First-principles data

CsO2PSe (P-1, #2) | r²SCAN+rVV10 | cell volume per atom 23.9 Å^3/atom
RbNaMg2F6 (R3) | DFT-r2SCAN | cell volume per atom 12.6 Å^3/atom
LiRu2Si (Fm-3m, #225) | DFT-r2SCAN | cell volume per atom 12.0 Å^3/atom
LiPt2Tb (Fm-3m, #225) | DFT-PBEsol | cell volume per atom 17.5 Å^3/atom
AgLi3Te2 (P-4m2, #115) | r²SCAN+rVV10 | cell volume per atom 23.2 Å^3/atom
NiAs-type PtSn (P6_3/mmc, #194) | DFT-r2SCAN | cell volume per atom 20.3 Å^3/atom [expt.: volume 19.81 Å³/atom (diffraction)]
AlO6SbSr2 (I4/m, #87) | DFT-HSE06 | cell volume per atom 11.7 Å^3/atom
CuKS (P4/nmm, #129) | r²SCAN+rVV10 | cell volume per atom 19.8 Å^3/atom
NbOIBr (C2) | r²SCAN+rVV10 | cell volume per atom 24.9 Å^3/atom
BNdPt4 (P6/mmm, #191) | r²SCAN+rVV10 | cell volume per atom 16.3 Å^3/atom
RbTlI2 (P4/mmm) | r²SCAN+rVV10 | cell volume per atom 39.1 Å^3/atom
NaO5PTi (Cc, #9) | DFT-PBEsol | cell volume per atom 11.3 Å^3/atom
AsLi2SbTe4 (Cm, #8) | r²SCAN+rVV10 | cell volume per atom 26.9 Å^3/atom
NaTbW2O8 (P2) | DFT-r2SCAN | cell volume per atom 12.5 Å^3/atom
Br2CdCl4 (P2/m, #10) | DFT-PBE | cell volume per atom 33.1 Å^3/atom
Ag4As2Ba (R-3m, #166) | DFT-r2SCAN | cell volume per atom 22.2 Å^3/atom
Li2NiH2 (I4/mmm) | DFT-r2SCAN | cell volume per atom 8.4 Å^3/atom
Hg3Ge2O5 (C2) | DFT-r2SCAN | cell volume per atom 17.9 Å^3/atom
BaPb (Cmcm, #63) | DFT-r2SCAN | cell volume per atom 41.8 Å^3/atom
ScCuP2 (P4/nmm) | r²SCAN+rVV10 | cell volume per atom 14.9 Å^3/atom
thallous selenide (I422, #97) | r²SCAN+rVV10 | cell volume per atom 30.2 Å^3/atom
TlSe-type In0.5Ga0.5Te | DFT-HSE06 | cell volume per atom 30.8 Å^3/atom
Mg2NaSb2 (P-3m1, #164), spin-restricted | DFT-r2SCAN | cell volume per atom 28.8 Å^3/atom
Ge2P (F-43m, #216) | DFT-r2SCAN | cell volume per atom 21.9 Å^3/atom
InHf2SbTe2 (P-4m2) | r²SCAN+rVV10 | cell volume per atom 23.8 Å^3/atom
Au3RbZn4 (P4/mmm, #123) | DFT-r2SCAN | cell volume per atom 21.2 Å^3/atom
Br4I4Te3 (C2/m, #12) | optB86b-vdW | cell volume per atom 38.3 Å^3/atom
Na2Au8InAl7 (P1) | DFT-r2SCAN | cell volume per atom 21.1 Å^3/atom
CdHg2Li4Pd (R3m, #160) | DFT-r2SCAN | cell volume per atom 16.8 Å^3/atom
K3CuSi4 (Ama2) | DFT-r2SCAN | cell volume per atom 29.6 Å^3/atom
Br9PTe (Ima2, #46) | r²SCAN+D4 | cell volume per atom 34.0 Å^3/atom
Al5CoSc (P4/mmm, #123) | DFT-PBE | cell volume per atom 16.2 Å^3/atom